{"compound": "monoclinic In4ISe2S", "space_group": "Cm", "system": "external pressure of 2 GPa", "method": "DFT (LDA)", "DOS within ~0.2 eV of EF [states/eV per atom]": 0.392}
{"compound": "monoclinic MoWNb2S8", "space_group": "Cm", "system": "(100) plane strained biaxially by -1.2%", "method": "GFN1-xTB (tight binding)", "DOS within ~0.4 eV of EF [states/eV per atom]": 0.637}
{"compound": "MnCo4Ni3", "space_group": "P-4m2", "method": "DFT-PBE", "spin polarization P close to the Fermi level [%]": -47.90, "maximum local spin moment [μB]": 3.030}
{"compound": "orthorhombic TiSi2O6", "space_group": "C222", "method": "DFT (LDA)", "calculated Eg^dir [eV]": 3.972}
{"compound": "tetragonal RuCeSi", "space_group": "P4/nmm", "expt.": "a = 4.197, c = 6.894 Å (diffraction)", "method": "DFT-PBEsol", "mass per unit volume [g/cc]": 7.780, "mean NN distance [angstrom]": 2.613, "unit-cell parameter a [angstrom]": 4.157, "c-axis length [angstrom]": 6.651, "⟨d⟩ from the Ru site to its 4 NNs [angstrom]": 2.428}
{"compound": "orthorhombic MoSeTe", "space_group": "Imm2", "system": "Imm2 chemical order, 65% hetero-pairs", "method": "DFT (LDA)", "remark": "doubtful: it includes the strain energy of another functional's geometry", "energy relative to the C2/m ordering [meV/atom]": -0.997}
{"compound": "half-Heusler CoTiSb", "system": "uniaxially strained by +2.4% along [110]", "method": "GW (G0W0@PBE)", "calculated band-gap energy [eV]": 1.36}
{"compound": "trigonal AlSc2N3", "space_group": "P-3m1", "system": "uniaxially strained by +1.6% along [0001]", "method": "DFT-PBEsol", "mean transverse strain ε_trans [%]": -0.255}
{"compound": "orthorhombic AlGa3Mn4", "space_group": "Pmmm", "method": "DFT-PBEsol", "volume per atom [Å^3/atom]": 12.8}
{"compound": "hexagonal Ti3C2Ta", "space_group": "P63/mmc", "method": "DFT-PBEsol", "remark": "without LO-TO splitting", "highest optical phonon frequency at Γ [cm^-1]": 676}
{"compound": "tetragonal HfGeN2", "space_group": "P4/mmm", "method": "PET-OMat-S (machine-learned potential)", "volume per atom [Å^3/atom]": 11.9}
{"compound": "MnNiBi2", "space_group": "P-3m1", "method": "DFT-PBE", "remark": "doubtful", "avg. Fermi velocity vF [10⁵ m/s]": 4.779}
{"compound": "GeSSe", "system": "2D slab, -1.2% in-plane uniaxial strain perpendicular to the shortest lattice vector", "method": "DFT-HSE06", "calculated Eg^dir [eV]": 1.367}
{"compound": "orthorhombic ZnMg2O3", "space_group": "Immm", "system": "(001) plane strained biaxially by +1.5%", "method": "PBE0@PBE", "calculated band-gap energy [eV]": 5.34}
{"compound": "Sc2PCl", "space_group": "Fmmm", "method": "DFT-r2SCAN", "distance from Cl to its farthest first-shell neighbor [angstrom]": 2.665}
{"compound": "hexagonal SnPtLu", "space_group": "P-62m", "system": "(0001) plane strained biaxially by +1%", "method": "DFT-PBE", "DOS within ~0.2 eV of EF [states/eV per atom]": 0.372, "energy difference ΔE with respect to the unstrained lattice [meV/atom]": 1.484, "average in-plane normal stress (+ tensile, − compressive) [GPa]": 1.017}
{"compound": "orthorhombic CuAuSb", "space_group": "Pmm2", "system": "(001) plane strained biaxially by -1%", "method": "DFT-r2SCAN", "DOS within ~0.2 eV of EF [states/eV per atom]": 0.350}
{"compound": "gamma-P3N5", "system": "uniaxially strained by -3.6% along [001]", "method": "optB88-vdW", "energy difference ΔE with respect to the unstrained lattice [meV/atom]": 7.544, "stress along the uniaxial loading direction (positive for tension) [GPa]": -7.413}
{"compound": "monoclinic CrCuO2", "space_group": "C2/m", "system": "external pressure of 5 GPa", "expt.": "CrCuO2 (R-3m) at ambient pressure: ordered moment = 2.8 μB (single crystal, for Cr, 5 K, neutron diffraction)", "method": "mBJ", "maximum local spin moment [μB]": 2.700}
{"compound": "monoclinic Cr2CuS2Te2", "space_group": "Cm", "method": "DFT (LDA)", "remark": "doubtful: it includes the strain energy of another functional's geometry", "E_f [eV per atom]": -0.33}
{"compound": "cubic NiCoMnGe", "space_group": "F-43m", "system": "with the lattice vectors of MnRhNiGe", "expt.": "unstrained NiCoMnGe (alloy, Fm-3m): saturation moment per atom = 1.025 μB (5 K, magnetisation isotherm to 50 kOe)", "method": "DFT-PBE", "magnetic moment per atom [μ_B/atom]": 1.34}
{"compound": "monoclinic HfW3Se5Te3", "space_group": "Pm", "method": "PBE+D3(BJ)", "E_f [eV per atom]": -0.48}
{"compound": "rhombohedral Sn5SeTe4", "space_group": "R-3m", "method": "MACE-MPA-0 (machine-learned potential)", "volume per atom [Å^3/atom]": 31.6}
{"compound": "orthorhombic WO2F2", "space_group": "Pmc21", "method": "rev-vdW-DF2", "remark": "doubtful", "directionally averaged hole effective mass (harmonic mean) [m_e]": 1.754}